Benchmark for C6H6ClN (Pnma)

Volume: measured: 10.21 Å³/atom (120 K, diffraction) | calculated: r2SCAN+rVV10 9.74 Å³/atom